Within DFT (LDA), the (010) facet of monoclinic Zn₃CdS₄ (No. 8) (5.8 Å thick) is found to have an ionization potential of 6.24 eV.

Within r2SCAN+D3(BJ), the (010) facet of orthorhombic Cd₃S₂Se (No. 43) (18.8 Å thick) is found to have an ionization potential of 6.13 eV.

Within DFT-PBEsol, the (100) facet of tetragonal Ga₂InAs₂Sb (No. 119) (8.4 Å thick) is found to have an ionization potential of 4.67 eV.

Within DFT-HSE06, the (100) facet of tetragonal Ga₃In₂P₅ (No. 119) (4.0 Å thick) is found to have an ionization potential of 5.75 eV.

Within TASK, the (001) facet of orthorhombic tin dioxide (No. 62) (11.3 Å thick) is found to have an ionization potential of 8.49 eV. Experiment gives SnO2 (rutile, P42/mnm) an ionisation energy of 8.5 eV.

Within r2SCAN+rVV10, the (10-10) facet of rhombohedral HgMnRb₂Cl₆ (No. 148) (8.4 Å thick) (remark: not the ground state) is found to have an ionization potential of 5.59 eV.

The (100) facet of orthorhombic CdMgS₂ (No. 33) (7.1 Å thick) was studied in DFT-r2SCAN, where its ionization potential equals 6.51 eV.

An atomically thin sheet of monoclinic Hf₂S₃Te (No. 12) (N = 3 layers) was studied in rev-vdW-DF2 (remark: doubtful), where its ionization potential equals 5.31 eV.

The (100) facet of tetragonal TcKRb₂O₄ (No. 82) (9.5 Å thick) was studied in DFT-PBEsol, where its ionization potential equals 2.87 eV.

The (010) facet of monoclinic Cd₄S₃Te (No. 8) (8.5 Å thick) was studied in r2SCAN+rVV10, where its ionization potential equals 6.09 eV.

The (11-20) surface of CrAlF6 (R-3) (12.4 Å film) was studied in DFT-PBEsol, where its ionization potential equals 7.47 eV.

Within r2SCAN+rVV10, the (11-20) facet of trigonal CoSrSeO₆ (No. 149) (9.7 Å thick) is found to have an ionization potential of 6.77 eV.

Within DFT-r2SCAN, Te on the I site (TeI) (site 2 of 2) in a sheet of Bi₂SSeI₂ (substituted fraction x = 1/12) (remark: doubtful) is found to have an ionization potential of 6.32 eV.

The (010) surface of Ag2SnSe2Te (Cmc21) (11.3 Å film) was studied in HISS, where its ionization potential equals 6.06 eV.

A sheet of Hf2SSe3 (Pmn21) (3 layers) was studied in HSE06+D3 (remark: doubtful), where its ionization potential equals 6.07 eV.

Within rev-vdW-DF2, an atomically thin sheet of rhombohedral NbPo₂H (No. 160) (1L) is found to have an ionization potential of 4.42 eV.

The (100) facet of tetragonal AgLi₂AsS₄ (No. 121) (5.5 Å thick) was studied in DFT-PBEsol, where its ionization potential equals 5.86 eV.

Within HISS, the (001) facet of tetragonal Fr₅HF₄ (No. 87) (12.3 Å thick) is found to have an ionization potential of 4.13 eV.

The (10-11) facet of trigonal Bi₂ZnO₆ (No. 162) (9.7 Å thick) was studied in PBEsol+U, where its ionization potential equals 7.28 eV.

Within DFT-r2SCAN, a thin (100)-oriented layer of potassium cuprate(III) (t ≈ 9 Å, outermost K atoms replaced with Na) is found to have an ionization potential of 4.76 eV.

Within DFT-HSE06, the (010) surface of SrCuBiSe3 (P21/m) (6.1 Å film) is found to have an ionization potential of 4.92 eV.

Within DFT-PBEsol, the (100) surface of LaAgOSe (P4/nmm) (4.1 Å film) is found to have an ionization potential of 4.50 eV.

Within HISS+SOC, the (001) surface of SrLaAgSe3 (P21/m) (9.7 Å film) is found to have an ionization potential of 5.57 eV.

The (110) facet of orthorhombic CdSr₂Sb₂ (No. 36) (9.1 Å thick) was studied in DFT-PBEsol, where its ionization potential equals 3.18 eV.